First-principles data

Hf1 O6 Pb2 Ru1 (P4/mmm) | MACE-MPA-0 (machine-learned potential) | ΔH_f -1.9 eV per atom
Al1 Ga1 O3 (Cm), (100) biaxial strain, ε = +3% | PET-OMat-S (machine-learned potential) | volume 11 Å³/atom
Ba2 O6 Ru1 Zr1 (Fm-3m), P = 1.5 GPa | DFT-PBE | density of states within about 0.2 eV of the Fermi energy 0.246 states/eV per atom | maximum site-projected spin moment 1.313 μB
O6 Sr1 Ti3 (P4/mmm) | TPSS | net magnetization 0.2 Bohr magnetons per atom
Al3 Ga1 N4 (P-43m) | SevenNet-l3i5 (machine-learned potential) | ΔH_f -1.2 eV per atom
Hf3 O8 Zr1 (P-4m2) | RPBE | volume 12 Å³/atom
α-cristobalite SiO2 (P4_12_12) | PBE0@PBE | calculated smallest valence-to-conduction band gap at the same k-point 8.098 eV; vs expt.: SiO2 (P42/mnm): optical gap 8.75 eV (single crystal, 290 K, optical absorption threshold)
In2AlAsSb2 (P3m1) | PBE+D3 | density of states within about 0.2 eV of the Fermi energy 0.045 states/eV per atom
B3 Cd4 O10 Sb1 (Cm) | PBE+D4 | CBM effective mass 0.91 m0
Sb (Im-3m) | MACE-MPA-0 (machine-learned potential) | polycrystalline shear modulus in the Voigt-Reuss-Hill approximation 11.74 GPa | VRH Young's modulus 33.21 GPa | ν_H 0.414 | aggregate compressional wave velocity V_P 3.259 km s⁻¹ | shear sound speed (polycrystalline) 1.248 km s⁻¹ | θ_D^el 140.8 K; vs expt.: Sb (A7, R-3m): shear modulus 19.6 GPa; Sb (R-3m): Young's modulus 77.9 GPa (as-cast), Poisson's ratio 0.251, transverse speed of sound 1.73 km/s (293 K), Debye temperature 211 K (low-temperature value); Sb (rhombohedral, R-3m): longitudinal speed of sound 3140 m/s (293 K)
Si5GeN8 (Cc), +6.75% shear strain between [001] and [010] | PET-OMAD-S (machine-learned potential) | energy difference ΔE with respect to the unstrained lattice 17.53 meV per atom | shearing stress (τ) 7.722 GPa
Se8 Sn3 Zr1 (P-3m1) | rev-vdW-DF2 (remark: doubtful: the gap is so narrow that the bands may be inverted) | m_h* (harmonic average over directions) 0.553 m0
BiSbTe3 (P3m1), at 0.5 GPa | r²SCAN+D3(BJ) | relative volume change -1.607 %
NbTaC2 (R-3m), on the lattice of HfTaC2 | LDA (VWN) | density of states within about 0.2 eV of the Fermi energy 0.356 states/eV per atom | average electron speed at the Fermi level 7.148 10⁵ m/s
Ba1 O6 Sn1 Zr2 (Pmm2), (010) biaxial strain, ε = -3.6% | DFT-r2SCAN | CBM effective mass 0.85 m0
hcp Ta (P6_3/mmc) | PET-OMat-S (machine-learned potential) | ΔE relative to P42/mnm 260.9 meV per atom